{"compound": "Cd2SSe", "space_group": "P-4m2", "method": "PBE", "calculated largest spacing between adjacent energy levels near the Fermi level [eV]": 0.675, "calculated gap between the highest occupied and lowest unoccupied levels [eV]": 0.675}
{"compound": "InAs", "system": "(10-10)-cut slab, approximately 8 Å thick, with Sb on the outermost As sites", "method": "MS2", "ionization potential [eV]": 4.37}
{"compound": "AuAg3", "system": "(0001)-cut slab, approximately 7 Å thick, with Pt on the outermost Ag sites", "method": "PBEsol", "work function Φ [eV]": 5.88}
{"compound": "BN", "system": "(110)-cut slab, approximately 9 Å thick, with Al on the outermost B sites", "method": "r2SCAN", "calculated lowest direct bandgap [eV]": 0.490}
{"compound": "(010) ordered Cd0.75Zn0.25Te surface", "space_group": "Cm, monoclinic", "system": "11.3 Å slab", "method": "r2SCAN", "calculated lowest direct bandgap [eV]": 2.096}
{"compound": "PdRu3", "space_group": "Pm-3m", "system": "(111) surface, 8.7 Å film", "method": "PBE", "N(E) within ~0.2 eV of E_F [states/eV per atom]": 1.539}
{"compound": "hexagonal GaTe", "space_group": "P63/mmc", "system": "sheet, 1 layer", "method": "PBE+D3(BJ)", "mean distance to the closest neighbouring atom [Å]": 2.564, "thickness between the outermost atoms [Å]": 5.006, "a-axis length [Å]": 4.082}
{"compound": "ordered PbMo0.5W0.5O4", "space_group": "I-4, tetragonal", "system": "V_Pb^{0} defect (site 2 of 2), 24-atom cell, chemical potentials of the pure elements", "method": "r2SCAN", "ΔE_f [eV]": 5.75}
{"compound": "Zr2RuFeSe2", "space_group": "R3m, rhombohedral", "method": "PET-OMat-S (machine-learned potential)", "remark": "without LO-TO splitting", "highest phonon wavenumber at q = 0 (without LO–TO splitting) [1/cm]": 256}
{"compound": "SnGe4SeTe4", "space_group": "R3m", "system": "(11-20) surface, 6.3 Å film", "method": "TPSS", "remark": "doubtful: it includes the strain energy of another functional's geometry", "surface energy per unit area [J m-2]": 0.34}
{"compound": "NaKCl2", "space_group": "P4/mmm", "system": "Te substituting for Cl (next to 2 K and 4 Na), 1 in 16", "method": "PBE", "calculated largest spacing between adjacent energy levels near the Fermi level [eV]": 2.872, "calculated gap between the highest occupied and lowest unoccupied levels [eV]": 0.393}
{"compound": "GaAlAs2", "space_group": "P3m1", "system": "neutral As vacancy (site 5 of 6), 36-atom cell", "method": "r2SCAN", "remark": "doubtful: the moment doesn't fit the electron count, so bands are partly filled on this k-mesh", "net magnetic moment of the simulation cell (spin only) [μ_B]": 0.875, "largest local magnetic moment (spin contribution) [μ_B]": 0.110}
{"compound": "AuNiO2", "space_group": "P6_3/mmc, hexagonal", "method": "PBEsol", "N(E) within ~0.4 eV of E_F [states/eV per atom]": 0.540, "spin polarization near the Fermi level [%]": 48.61, "largest local magnetic moment (spin contribution) [μ_B]": 0.626}
{"compound": "(110) Pd surface", "system": "4.1 Å slab", "experiment": "work function = 5.07 eV ((110) face, from a review of measurements)", "method": "PBEsol", "work function Φ [eV]": 4.76}
{"compound": "ordered Hf0.4Zr0.6N", "space_group": "C2/m, monoclinic", "method": "PBEsol", "lowest q = 0 optical phonon frequency ν_opt (minus sign if imaginary) [1/cm]": 118.8}
{"compound": "ordered Hf0.75Zr0.25N", "space_group": "Pm-3m, cubic", "method": "r2SCAN", "volume [A^3/atom]": 11.6}
{"compound": "MgBeZn4Se6", "space_group": "P3m1, trigonal", "system": "In_Zn defect (site 1 of 4), site fraction 1/12", "method": "PBEsol", "remark": "doubtful: the moment doesn't fit the electron count, so bands are partly filled on this k-mesh", "net magnetic moment of the simulation cell (spin only) [μ_B]": 0.875, "largest local magnetic moment (spin contribution) [μ_B]": 0.203}
{"compound": "LaPtIn", "space_group": "P-62m", "method": "TPSS", "N(E) within ~0.4 eV of E_F [states/eV per atom]": 0.665}
{"compound": "(11-20) YAlN2 surface", "space_group": "R3m, rhombohedral", "system": "6.8 Å slab", "method": "HSE06", "calculated lowest direct bandgap [eV]": 2.356}
{"compound": "(100) monoclinic ZrO2 surface", "space_group": "P2_1/c, monoclinic", "system": "15.2 Å slab", "experiment": "ZrO2 (phase not stated): electron affinity = 2.5 eV", "method": "PBE", "electron affinity χ [eV]": 3.76}
{"compound": "ordered GaSe0.5S0.5", "space_group": "P-6m2, hexagonal", "method": "PBE+D3(BJ)", "incompressibility [GPa]": 33}
{"compound": "(11-20) TlAlPAs surface", "space_group": "P3m1, trigonal", "system": "8.2 Å slab", "method": "optB88-vdW", "remark": "doubtful: it includes the strain energy of another functional's geometry", "surface energy per unit area [J m-2]": 0.58}
{"compound": "ordered In0.25Ga0.25Al0.5N", "space_group": "P-42m, tetragonal", "system": "Al_In^{0} defect, 32-atom cell, chemical potentials of the pure elements", "method": "PBE+D3(BJ)", "remark": "doubtful: it includes the strain energy of another functional's geometry", "ΔE_f [eV]": -3.14}
{"compound": "(11-20) CuPt-ordered In0.5Ga0.5P surface", "space_group": "R3m, rhombohedral", "system": "4.0 Å slab", "method": "LDA", "ionization potential [eV]": 5.74}